First-principles data

Compound  Space group  System  experiment  Functional  Remark  net magnetization [μ_B/atom]
wüstite (FeO)  -  under biaxial strain of +2.4% in the (111) plane, other dimensions fixed  -  WC  -  2.00
FeBr<sub>2</sub>  -  atomically thin sheet, isotropic in-plane strain of +1%  -  LDA (VWN)  -  1.33
NaTi2V6O13  P1  -  -  PBE+U  -  0.41
double perovskite barium iron molybdate  Fm3̄m  at 3 GPa  Ba2FeMoO6 (Fm-3m) at ambient pressure: saturation moment per atom = 0.37 μB (polycrystal, 8 K, SQUID magnetometry)  DFT-PBE  -  0.40
NaKNiF<sub>4</sub>  I4mm  +1.2% isotropic strain within the (001) plane  -  LDA+U  -  0.29
FeRhPdSn  F-43m  pressure: 15 GPa  -  DFT-PBEsol  -  0.80
NbVSe2Te2  P-6m2  at 3 GPa  -  DFT-PBEsol  -  0.11
Ba<sub>2</sub>RuNbO<sub>6</sub>  P4/mmm  +2% uniaxial deformation along [110]  -  HSE03  -  0.11
TiVP<sub>2</sub>S<sub>6</sub>  -  atomically thin sheet, isotropic in-plane strain of +1.6%  -  DFT-PBE  doubtful  0.10
BaCrSb<sub>2</sub>  I4/mmm  -1.2% uniaxial deformation along [100]  -  DFT-PBE  -  0.00
CsMn<sub>2</sub>P<sub>2</sub>  I4/mmm  -  -  DFT-PBEsol  -  0.72
BiFeO<sub>3</sub>  R3c  -  BiFeO3 (perovskite): saturation moment per atom = 0.01 μB (in a saturating field, 5 K, weak ferromagnetism of canted antiferromagnet, epitaxial film, SQUID magnetometry)  WC  not the ground state  0.66
tetragonal Sr₂ZrIrO₆  P4/mmm  -  -  SCAN  doubtful  0.11
Mo<sub>3</sub>Fe<sub>3</sub>Ge<sub>2</sub>  Pmmm  -4.5% uniaxial deformation along [100]  -  DFT (LDA)  doubtful  0.41
Li4Mn3NiO8  C2/m  -  -  PBE+U  -  0.81
Mn<sub>2</sub>PAs  Pmc2<sub>1</sub>  under biaxial strain of +1.5% in the (001) plane, other dimensions fixed  -  DFT-PBE  -  0.80